{"compound": "Cu4 Li1 Mg3 Sb4", "space_group": "P-43m", "method": "r²SCAN", "volume [Å³ per atom]": 19.3}
{"compound": "Cd1 In2 N4 Sn1", "space_group": "Pc", "method": "r2SCAN+rVV10", "volume [Å³ per atom]": 15.5}
{"compound": "O4 Pa1 Y1", "space_group": "Fd-3m", "method": "r²SCAN", "volume [Å³ per atom]": 13.0}
{"compound": "Hf1 Sc1", "space_group": "P-6m2", "method": "r²SCAN", "volume [Å³ per atom]": 23.1}
{"compound": "Ag2 Sc3 Zn2", "space_group": "I4mm", "method": "r²SCAN", "volume [Å³ per atom]": 18.6}
{"compound": "Rh2Ge3Te3", "space_group": "Pca21", "method": "r2SCAN+rVV10", "volume [Å³ per atom]": 22.5}
{"compound": "famatinite Cu3SbS4", "space_group": "I-42m", "method": "r²SCAN", "volume [Å³ per atom]": 19.4, "measured": "volume = 19.55 Å³/atom (diffraction)"}
{"compound": "CsKIn2Sb2Te2", "space_group": "P-1", "method": "r2SCAN+rVV10", "volume [Å³ per atom]": 38.9}
{"compound": "Al4 Cu1 Ti5", "space_group": "P4/m", "method": "r²SCAN", "volume [Å³ per atom]": 15.8}
{"compound": "Co3 Sn4 Th3", "space_group": "I-43d", "method": "r²SCAN", "volume [Å³ per atom]": 22.9}
{"compound": "C1 O2 Sc3", "space_group": "P63/mmc", "method": "r²SCAN", "volume [Å³ per atom]": 11.8}
{"compound": "In2 Se4 Te1", "space_group": "C2/m", "method": "r2SCAN+rVV10", "volume [Å³ per atom]": 28.7}
{"compound": "Th7N8", "space_group": "Fm-3m", "method": "r²SCAN", "volume [Å³ per atom]": 18.3}
{"compound": "As2 Co1 Ge1", "space_group": "Cmce", "method": "r²SCAN", "volume [Å³ per atom]": 15.8}
{"compound": "Ag8 In3 Lu1 Sm4", "space_group": "Pm-3m", "method": "r²SCAN", "volume [Å³ per atom]": 22.3}
{"compound": "Bi8 Pb9 Te9", "space_group": "Amm2", "system": "no spin", "method": "r2SCAN+rVV10", "volume [Å³ per atom]": 34.5}
{"compound": "Er1 Zn2", "space_group": "Imma", "method": "r²SCAN", "volume [Å³ per atom]": 19.1}
{"compound": "As1 Pd4 S7", "space_group": "P21", "method": "r²SCAN", "volume [Å³ per atom]": 18.9}
{"compound": "Sc3Zr6GaGe7Te", "space_group": "Pmmn", "method": "r2SCAN+rVV10", "volume [Å³ per atom]": 19.4}
{"compound": "Al1 C2 Hf1 Nb2", "space_group": "P63/mmc", "method": "r²SCAN", "volume [Å³ per atom]": 13.9}
{"compound": "Co1 Os3 Si4 Y2", "space_group": "P42/nnm", "method": "r²SCAN", "volume [Å³ per atom]": 16.2}
{"compound": "Ba1 Ca3 F2 N2", "space_group": "P2/c", "method": "HSE06", "volume [Å³ per atom]": 17.3}
{"compound": "Co2 N2 Zn1", "space_group": "P-3m1", "method": "r²SCAN", "volume [Å³ per atom]": 9.2}
{"compound": "As1 Ni3 Sb1", "space_group": "Amm2", "method": "r²SCAN", "volume [Å³ per atom]": 14.3}